Calculated properties

Crystal	Symmetry	Case	Theory	Remark	E_form [eV atom⁻¹]	expt.
Ga2Ge2O7	C2/c	-	DFT-r2SCAN	-	-1.93	-
AlB3N4	Amm2, #38	-	PET-OMat-S (machine-learned potential)	-	-0.99	-
chromium molybdenum vanadium nitride (Cr2MoVN4)	P3m1, #156	P3m1 site ordering, fraction of unlike pairs = 4%	PET-OMat-S (machine-learned potential)	-	-0.70	-
Ca-Pd-Ag-Pb compound CaPdAgPb2	I-4m2, #119	-	LAK	-	-0.14	-
ZnZrPd2	P63/mmc	-	DFT-r2SCAN	-	-0.69	-
TaBi2	Pnma	-	PET-OMat-S (machine-learned potential)	-	0.46	-
strontium calcium zirconium oxide (Sr2CaZr3O9)	Pm, #6	-	DFT-r2SCAN	-	-3.59	-
tantalum vanadium carbide (TaV2C2)	R-3m, #166	-	RPA@r2SCAN	-	-0.58	-
HfZrNi4	F-43m	-	optB86b-vdW	doubtful: it includes the strain energy of another functional's geometry	-0.46	-
lanthanum platinum silicide (La2Pt5Si2)	P4/mmm, #123	-	DFT-r2SCAN	-	-1.10	-
Co-Cu-Al compound CoCuAl	F-43m, #216	-	RPA@PBEsol	doubtful: it includes the strain energy of another functional's geometry	0.28	-
Cu2HgHfS3Se	Cm, #8	-	DFT (LDA)	doubtful: it includes the strain energy of another functional's geometry	-0.65	-
Ge6SSe4Te	Cm, #8	-	DFT-HSE06	-	-0.14	-
barium titanium tin oxide (BaTi2SnO6)	P4/mmm, #123	-	r2SCAN+rVV10	doubtful: it includes the strain energy of another functional's geometry	-3.00	-
gallium selenide (GaSe)	F-43m, #216	-	RPA@r2SCAN	-	-0.14	GaSe (P-6m2): formation enthalpy -159 kJ/mol (298 K)
CaMg5Ga2	Immm	-	DFT-PBEsol	-	-0.19	-